Computed values

Al2 N4 Sc1 Y1 [Cmmm, orthorhombic]
functional: DFT (LDA)
remark: doubtful: it includes the strain energy of another functional's geometry
formation energy: -1.6 eV per atom

ZrO2 [P42/nmc], N substituting for O, 25% N
functional: HSE06@PBE
computed gap between filled and empty levels: 1.699 eV
net spin moment of the cell: 1 μB
largest spin moment on one atom: 0.277 μB

MgGeO₃ ilmenite, (11-20) surface plane, 5.0 Å thin film
functional: SevenNet-l3i5 (machine-learned potential)
surface energy: 1.2 J/m²

Ge1 Si4 Sn1 [P3m1, trigonal]
functional: DFT-PBE
elastic constant C33: 153.6 GPa
elastic constant C44: 43.06 GPa
Poisson's ratio (Hill average): 0.217
Vickers hardness (empirical estimate): 7.361 GPa
longitudinal speed of sound in a polycrystal: 6.114 km/s
transverse speed of sound in a polycrystal: 3.675 km/s

Ag3 Nb1 S4 [P-43m, cubic]
functional: DFT-PBE
formation energy: -0.5 eV per atom

Al5 In1 N6 [P31m, trigonal]
functional: DFT-HSE06
computed widest gap near the Fermi level: 4.389 eV
computed gap between filled and empty levels: 4.389 eV

C1 Ta1 Ti1 [P3m1, trigonal], (11-20) surface plane, 7.6 Å thin film
functional: optB88-vdW
remark: doubtful: it includes the strain energy of another functional's geometry
surface energy: 3.2 J/m²

ferroelectric LiTaO₃, (11-20) surface plane, 7.7 Å thin film
functional: PBE0@PBE
computed band gap: 5.6 eV
lab value: bulk LiTaO3 (R3c): band gap 4.7 eV

Ga1 In1 S2 [P6₃mc, hexagonal], atomically thin sheet, 2-layer-thick film
functional: HSE06@PBE
computed smallest direct gap: 2.292 eV

Mo2 S1 Se1 Te2, atomically thin sheet
functional: PBE+SOC
computed band gap: 1.1 eV

Al3 In1 N4 [P-43m, cubic]
functional: DFT-PBEsol
transverse speed of sound in a polycrystal: 4.610 km/s
elastic Debye temperature: 675.6 K

As2 Co2 Sr1 [I4/mmm, tetragonal], (101) surface plane, 7.4 Å thin film
functional: DFT-PBEsol
surface energy: 1.0 J/m²

Hf1 Si8 Ta1 Ti2 [Pm, monoclinic], Mg incorporated on the Ti sublattice (Mg_Ti) (site 2 of 2), substitution level 1/4
functional: DFT-r2SCAN
density of states within about 0.4 eV of the Fermi level: 0.285 states/eV per atom

FePt2Ni [P4/mmm], Cu substituting for Fe, 25% Cu
functional: DFT-PBE
density of states within about 0.4 eV of the Fermi level: 0.863 states/eV per atom
spin polarisation near the Fermi level: -34.82 %
net spin moment of the cell: 15.24 μB
largest spin moment on one atom: 3.139 μB

Al2 S1 Se1 [P-6m2, hexagonal], neutral S self-interstitial (Sᵢ), 72-atom cell, chemical potentials of the pure elements
functional: r²SCAN+D3(BJ)
remark: doubtful: it includes the strain energy of another functional's geometry
formation energy: -1.2 eV

Al3 As1 P2 [Imm2, orthorhombic], Cd incorporated on the Al sublattice (Cd_Al) (next to 2 As and 2 P), substitution level 1/15
functional: BLYP
remark: doubtful: it includes the strain energy of another functional's geometry
substitution energy: 2.3 eV

matlockite-type BaFCl
functional: PET-MAD-S 1.6 (machine-learned potential)
bulk modulus: 45 GPa
lab value: bulk modulus 44 GPa (single crystal, 298 K, ultrasonic pulse echo and Brillouin scattering)

Hg1 Mg1 S2 [R3m, rhombohedral], N incorporated on the S sublattice (N_S) (next to 1 Hg and 3 Mg), biaxial ε_∥ = +1.5% in (0001) ({111} in cubic indices), 25% N
functional: DFT-PBEsol
remark: doubtful: differences from other cells or methods may come from unequal k-meshes, smearings or other settings
largest spin moment on one atom: 0.555 μB

Cd2 Se1 Te1 [P3m1, trigonal], (11-20) surface plane, 6.7 Å thin film
functional: DFT-PBE
ionization potential: 5.6 eV

Al1 Ir1 [P3m1, trigonal], neutral C interstitial (Cᵢ), Al-rich chemical potentials, 32 atoms per supercell, biaxial ε_∥ = -3% in (0001)
functional: PET-OMAD-S (machine-learned potential)
formation energy: 1.5 eV

Co3 In2 S2 [R-3m, rhombohedral], neutral H interstitial (Hᵢ), 28-atom cell, chemical potentials of the pure elements
functional: PET-OMat-S (machine-learned potential)
formation energy: 0.3 eV

Cd1 Se5 Zn4 [I-4m2, tetragonal], (100) surface plane, 4.0 Å thin film
functional: CHGNet 0.3.0 (machine-learned potential)
surface energy: 0.2 J/m²

CrNi3 [P-6m2], (11-20) surface, 3.7 Å film
functional: DFT-PBEsol
net magnetic moment: 0.4 μB per atom

Si7Ge5N16 [P1], Al substituting for Ge (site 1 of 5), 1 in 5
functional: MACE-MPA-0 (machine-learned potential)
substitution energy: -2.0 eV